Calculations on Ga3AsSb2 (Imm2) (-0.8% uniaxial strain along [100]) with PET-OMAD-S (machine-learned potential) yield a lowest optical-branch frequency at the BZ center (negative for an imaginary mode) of 56.53 1/cm.
With DFT-PBE, we obtain for WZ indium phosphide (at 1.5 GPa) a dilatation ΔV/V of -2.350 %.
Calculations on Sc3YGaN5 (R3m) with DFT-PBE yield an E_form of -1.41 eV/atom.
With rev-vdW-DF2, we obtain for h-BN (P63/mmc) a lattice parameter along the a axis of 2.511 Å, a c of 6.565 Å, a mass density of 2.299 g/cm^3 and an average nearest-neighbor distance of 1.450 Å. Experiment gives it a = 2.504, c = 6.661 Å (hexagonal (h-BN)) and a density of 2.27 g/cm³ (hexagonal, theoretical density).
With SevenNet-l3i5 (machine-learned potential), we obtain for AgInHf2O6 (P4/mmm) a lowest optical-branch frequency at the BZ center (negative for an imaginary mode) of -186.8 1/cm.
Calculations on MgCd2HgSe4 (Cm) with DFT-PBEsol yield a lattice parameter along the a axis of 14.23 Å, a unit-cell parameter b of 4.304 Å, a c of 7.396 Å, a mass density of 5.701 g/cm^3, an average nearest-neighbor distance of 2.606 Å and a β (conventional cell) of 100.2 degrees.
Calculations on nickel monosilicide (Pmmn) (+1.5% biaxial strain in the (001) plane) with DFT-PBE yield a mean atomic volume of 12.0 Å³ per atom. As measured, unstrained NiSi (Pnma) has a volume of 12.09 Å³/atom (diffraction).
Calculations on Ba2SrPbO (P4/mmm) (+2.4% biaxial strain in the (001) plane) with DFT-PBE yield a direction-averaged in-plane stress σ_ip (positive for tension) of 1.219 GPa.
Calculations on Sc2Ag5Al (R-3m) with PET-OMat-S (machine-learned potential) yield a mean atomic volume of 18.3 Å³ per atom.
Calculations on LuMnNi4In2 (R-3m) (+1.6% biaxial strain in the (0001) plane) with PET-OMat-S (machine-learned potential) yield a mean atomic volume of 15.5 Å³ per atom.
With PBE+D3(BJ), we obtain for monoclinic niobium ditelluride (C2/m) (+0.8% biaxial strain in the (001) plane) a mean atomic volume of 25.1 Å³ per atom. As measured, unstrained NbTe2 (C2/m) has a volume of 26.20 Å³/atom (diffraction).
Calculations on GeSi5N8 (Pm) (+6.75% shear strain between [010] and [001]) with revPBE yield a calculated band gap of 4.12 eV.
With PET-OMat-S (machine-learned potential), we obtain for Ga3Al3As5Bi (P3m1) a mean atomic volume of 25.2 Å³ per atom.
Calculations on ZnFeCoO4 (P4122) with PBE+U yield a mean atomic volume of 10.4 Å³ per atom.
Calculations on MgAg (R-3m) with DFT-PBEsol yield a mass density of 6.059 g/cm^3, an average nearest-neighbor distance of 2.878 Å, a lattice parameter along the a axis of 3.024 Å, a c of 13.72 Å and a shortest distance between silver and a neighbouring atom of 2.878 Å. When MgAg (Pm-3m) is measured, the density is 6.042 g/cm³ (single crystal, 298 K).
With GW (G₀W₀@PBE), we obtain for zinc telluride (-1.5% biaxial strain in the (001) plane) a calculated band gap of 1.99 eV. As measured, unstrained ZnTe (F-43m) has a band gap of 2.26 eV (298 K).